Computed values

Calculations on CdHgS₂ (space group No. 33) (+1.5% biaxial strain in the (001) plane) with mTASK yield a theoretical smallest direct gap of 1.638 eV.

Calculations on Sr₂FeCuO₄ (space group No. 12) (at 4.5 GPa) with DFT-HSE06 yield a theoretical smallest direct gap of 2.550 eV and a largest spin moment on one atom of 2.640 μB.

With N12-SX, we obtain for CaZrO3 (space group P4/mbm) a theoretical smallest direct gap of 5.140 eV and a median energy of the optical transitions of 10.06 eV.

Calculations on AuCuS (space group Cmcm) with DFT-HSE06 yield a theoretical smallest direct gap of 1.333 eV.

With DFT-HSE06, we obtain for RbCdCl2Br (space group P4/mmm) (+2% uniaxial strain along [001], other dimensions held) a theoretical smallest direct gap of 3.149 eV, a hole mass (harmonic mean over directions) of 0.583 m_e, an energy relative to the unstrained cell of 1.582 meV/atom and a uniaxial stress, positive in tension of 0.933 GPa.

Calculations on In₄AlPAs₄ (space group No. 8) (+2% biaxial strain in the (001) plane, other dimensions held) with DFT-HSE06 yield a theoretical smallest direct gap of 0.738 eV.

With DD-RSH-CAM, we obtain for Zn₄SnSiO₈ (space group No. 156) a theoretical smallest direct gap of 4.535 eV.

With r2SCANh, we obtain for ZrSnS₂Se₂ (space group No. 8) (+3% biaxial strain in the (010) plane) a theoretical smallest direct gap of 0.505 eV.

With ωB97X, we obtain for Pb2GaO3Br (space group P4/nmm) (at 9 GPa) a theoretical smallest direct gap of 6.831 eV.

Calculations on MgZnIn4Se8 (space group R3m) with r2SCAN+D3(BJ) yield a theoretical smallest direct gap of 0.384 eV.

With rVV10, we obtain for C34H20F4O2 (space group P-1) (at 6 GPa) (remark: doubtful: the cell isn't fully relaxed) a theoretical smallest direct gap of 0.858 eV.

Calculations on PbCd₂Se₃ (space group No. 11) with M06-SX yield a theoretical smallest direct gap of 1.674 eV.

With GW (G0W0@r2SCAN), we obtain for Mg₂SnSe₄ (space group No. 121) a theoretical smallest direct gap of 3.359 eV.

With M08-HX, we obtain for SrIn2O4 (space group R-3m) (on the lattice of SrBi2O4) a theoretical smallest direct gap of 4.574 eV. In experiments on unstrained SrIn2O4 (tunnel structure, Pnma), the band gap is 3.6 eV.

Calculations on AgBGeS₄ (space group No. 82) with DD-RSH-CAM yield a theoretical smallest direct gap of 3.691 eV and a median energy of the optical transitions of 7.285 eV.

With TASK, we obtain for AgC2N3 (space group Cmcm) (+2% uniaxial strain along [001], other dimensions held) a theoretical smallest direct gap of 4.369 eV.

With DFT-r2SCAN, we obtain for moganite (SiO2) (space group C2/c) (-3% uniaxial strain along [100]) a theoretical smallest direct gap of 6.834 eV. Experiment gives unstrained SiO2 (P42/mnm) an optical gap of 8.75 eV (single crystal, 290 K, optical absorption threshold).

Calculations on LiBGeO₄ (space group No. 82) with DFT-PBEsol yield a theoretical smallest direct gap of 4.982 eV.

With DFT-HSE06, we obtain for Rb₂TiBrCl₅ (space group No. 107) (+1.5% uniaxial strain along [110]) a theoretical smallest direct gap of 3.181 eV, an energy relative to the unstrained cell of 0.151 meV/atom and a uniaxial stress, positive in tension of 0.160 GPa.

With DSH, we obtain for LiNbO3-type ZnSnO3 (space group R3c) a theoretical smallest direct gap of 4.097 eV. Experiment gives it a band gap of 3.4 eV.

With HSE06+D3, we obtain for C₁₂H₁₂N₂S₂ (space group No. 2) (at 3 GPa) a theoretical smallest direct gap of 3.425 eV and a hole mass (harmonic mean over directions) of 1.497 m_e.

Calculations on Sn₂Ge₂SeTe₃ (space group No. 6) (+1.6% uniaxial strain along [010]) with GLLB-SC yield a theoretical smallest direct gap of 0.838 eV.

Calculations on alpha-CF₄ (space group No. 15) (at 3 GPa) with DFT (LDA) yield a theoretical smallest direct gap of 9.626 eV.

With DFT-HSE06, we obtain for Ag₂CdHg₃Ga₂S₈ (space group No. 1) (at 8 GPa) a theoretical smallest direct gap of 1.893 eV.

Calculations on Ca₅MgTe₅S (space group No. 8) (-0.75% biaxial strain in the (100) plane) with DFT-HSE06 yield a theoretical smallest direct gap of 2.909 eV, a hole mass (harmonic mean over directions) of 0.400 m_e, an energy relative to the unstrained cell of 0.882 meV/atom and a mean in-plane stress, positive in tension of -0.594 GPa.

Calculations on HfSnPtSe₆ (space group No. 146) (at 1 GPa) with HSE12 yield a theoretical smallest direct gap of 2.095 eV.

With DFT-HSE06, we obtain for zircon-type ScVO₄ (space group No. 141) a theoretical smallest direct gap of 4.232 eV. When ScVO4 (I41/amd) is measured, the optical gap is 3.49 eV (77 K, lowest band of the luminescence excitation spectrum).

With DFT-HSE06, we obtain for PbPtO4 (space group I41md) a theoretical smallest direct gap of 2.097 eV.

With DFT-r2SCAN, we obtain for MgAg₂SiTe₄ (space group No. 121) (-0.5% uniaxial strain along [110]) a theoretical smallest direct gap of 0.953 eV.

With evGW0@r2SCAN, we obtain for Si (space group No. 12) a theoretical smallest direct gap of 1.162 eV. Experimentally, Si (Fd-3m) has a smallest direct gap of 3.29 eV (at 300 K, by electroreflectance, on a single crystal).

With BLYP+D3, we obtain for SrCaSe₄ (space group No. 125) a theoretical smallest direct gap of 1.598 eV.

Calculations on Ba₂SiSSe₃ (space group No. 11) with HSE12 yield a theoretical smallest direct gap of 3.659 eV.